Calculated properties

With DFT-PBE, we obtain for double perovskite ReCoSr2O6 (remark: not the ground state) a lattice constant a of 5.584 Å, a lattice constant c of 8.014 Å, a density of 6.864 g/cm³, a mean distance to the nearest neighbour of 2.075 Å and a shortest distance between two atoms of 1.923 Å. Experiment gives it a = 5.563, c = 7.952 Å (diffraction).
With DFT-PBEsol, we obtain for the SnSi2(100) surface (Imma, no. 74) (H-terminated 6.1 Å slab) a calculated smallest direct gap of 0.888 eV.